DFT results

Q: What does PET-OMat-S (machine-learned potential) give for LuYO₃ (lutetium yttrium oxide) (P3m1, trigonal) ((0001) biaxial strain, ε = +2%)?
A: The volume per atom is 13.4 Å³ per atom.

Task: estimate the DFT-r2SCAN result for Ag2In2SeS3 (C2).
Answer: volume per atom 25.4 Å³ per atom

Q: What does DFT-HSE06 give for cubic O₃SrTi (Pm3̄m, cubic) ((111) biaxial strain, ε = -1.5%)?
A: The computed minimum direct band gap is 3.652 eV.
In experiments on unstrained O3SrTi (cubic perovskite, Pm-3m), the smallest direct gap is 3.75 eV.

Task: estimate the DFT-PBE result for Bi₂CoGeO₆ (R3, rhombohedral) ((0001) biaxial strain, ε = -2.25%).
Answer: computed energy band gap 0.00 eV

Task: estimate the DFT-PBEsol result for Ru₅Rh₃ intermetallic (Im3̄m, cubic).
Answer: volume per atom 13.8 Å³ per atom

Q: What does DFT-PBE give for MnNi₂Ge₂ (manganese nickel germanide) (Cmcm, orthorhombic) ((100) biaxial strain, ε = -2%) (remark: doubtful)?
A: The electronic density of states near the Fermi level (within about 0.2 eV) is 1.561 states/eV per atom, the E_strained − E_unstrained is 5.877 meV atom⁻¹ and the mean in-plane normal stress in the tension-positive convention is -3.551 GPa.

Task: estimate the TPSS result for ordered Ta₀.₅Nb₀.₅N (Imm2, orthorhombic).
Answer: volume per atom 11.0 Å³ per atom

Task: estimate the DFT-r2SCAN result for Ti2Al3C4 (P63/mmc).
Answer: electronic density of states near the Fermi level (within about 0.4 eV) 0.154 states/eV per atom

Task: estimate the DFT-PBE result for STe₂V₂ (P3m1, trigonal) ((0001) biaxial strain, ε = -2.4%).
Answer: out-of-plane strain ε⊥ for the (0001) orientation 0.607 %

Q: What does DFT-HSE06 give for ordered KTa₀.₅Nb₀.₅O₃ (P4/mmm, tetragonal) (uniaxial [001] strain of +2.4%, laterally clamped)?
A: The computed minimum direct band gap is 3.131 eV.

Task: estimate the DFT-PBE result for WGeSiO6 (P2).
Answer: lattice parameter a 4.688 Å, cell parameter along the b axis 6.453 Å, unit-cell parameter c 5.338 Å, mass per unit volume 4.266 g cm⁻³, average distance from each atom to its closest neighbor 1.705 Å and β angle of the conventional unit cell 113.5 degrees

Task: estimate the r2SCAN+D3(BJ) result for AsCl₃I₃Sb (P3, trigonal).
Answer: CBM effective mass 1.23 m0

Q: What does DFT-PBE give for Co₃Pd intermetallic (Imm2, orthorhombic) (ferromagnetically ordered)?
A: The volume per atom is 12.1 Å³ per atom.

Task: estimate the DFT-PBE result for O₂Ti-II.
Answer: volume per atom 10.5 Å³ per atom
In experiments on O2Ti (P42/mnm), the volume is 10.41 Å³/atom (diffraction).

Task: estimate the DFT-r2SCAN result for Ca₂FP (P3̄m1, trigonal).
Answer: ΔHf -2.04 eV per atom

Task: estimate the DFT-PBEsol result for tetrataenite (FeNi) ((110) biaxial strain, ε = +3%).
Answer: out-of-plane strain ε⊥ for the (110) orientation -4.039 %